Calculated properties

Formula, Space group, Case, experimental value, Functional, Cell volume per atom [Å³ per atom]
RuPt4NiGe4, Amm2, -, -, DFT-PBEsol, 15.2
C6H16O14, P-1, at 4 GPa, "C6H16O14 (P-1) at ambient pressure: volume 7.50 Å³/atom (295 K, diffraction)", HSE06+D3, 6.5
Mg2ZrVN4, P2/m, -, -, DFT (r2SCAN), 10.3
ordered Cd0.25Zn0.75Se, I-42m, -, -, DFT (r2SCAN), 24.1
As2SSe2, C2/m, at 0.5 GPa, -, r2SCAN+D3(BJ), 23.0
AuBi3O6, P2/m, -, -, DFT (r2SCAN), 15.5
Hg3Zn2S5, R3m, +2% biaxial strain in the (11-20) plane, -, Stillinger-Weber (force field), 23.3
Ta3Ir4Co, P4/mmm, -, -, SOGGA, 14.7
CuInSi2O6, R3, (0001)-plane biaxial strain: +0.5%, -, DFT (r2SCAN), 9.8
GaAsO4, P21/c, -, "GaAsO4 (P3121): volume 13.61 Å³/atom (173 K, diffraction)", DFT (r2SCAN), 9.5
Mg2Zn5S5Se2, Cm, -, -, PET-OMat-S (machine-learned potential), 22.0
MnFe2MgN, P4/mmm, -, -, DFT-PBEsol, 10.7
ordered TiI2.5Br0.5, Cm, -, -, r2SCAN+rVV10, 35.1
Cr3NbHf2N6, P3m1, at 10 GPa, -, SevenNet-0 (machine-learned potential), 9.9
Fe2PtPdNi4, P4/mmm, -, -, DFT (r2SCAN), 12.2
In2C3N6, C2/m, -, -, MS0, 11.7
Ni3Cu5, P4mm, -, -, DFT (r2SCAN), 11.0
Ga2Se2Te, I41md, -0.75% biaxial strain in the (001) plane, unstrained Ga2Se2Te (I41md): volume 28.26 Å³/atom (diffraction), MACE-MPA-0 (machine-learned potential), 29.7
YInCl6, C2/c, -, -, rev-vdW-DF2, 28.0
MgZnSe2, Fdd2, -, -, PET-MAD-S 1.6 (machine-learned potential), 24.5
Sr3Ru2S7, I4/mmm, -, -, DFT (r2SCAN), 21.6
NaYIn2Br6, R3, -, -, DFT (r2SCAN), 34.4
HgSnN2, I-42d, -, -, DFT (r2SCAN), 16.2
La2RhPt3Sn4, P-4m2, -, -, DFT (r2SCAN), 22.5
ordered GaTe0.5Se0.5, P63mc, (0001)-plane biaxial strain: +0.8%, -, r2SCAN+D3(BJ), 27.8
Cd7STe6, R3m, -0.5% biaxial strain in the (0001) plane, -, hybrid DFT (HSE06), 33.6
NaSrHfNbO6, F-43m, (001)-plane biaxial strain: +3%, -, SevenNet-0+D3(BJ) (machine-learned potential), 14.0
ordered Sn0.5Ge1.5Pb3, I-4m2, -, -, DFT (r2SCAN), 35.3
Nb2Co3Ag2, R3m, -, -, DFT (r2SCAN), 15.1
Nb5MoSn2, P-4m2, (001)-plane biaxial strain: -1%, -, DFT-PBEsol, 17.6
NpSn3, P4/mmm, (100)-plane biaxial strain: +0.5%, unstrained NpSn3 (Pm-3m): volume 24.77 Å³/atom (diffraction), MACE-MPA-0 (machine-learned potential), 25.8
HgGaCl4, P-1, -1.2% strain applied along the [100] axis, -, CHGNet 0.3.0+D3(BJ) (machine-learned potential), 27.0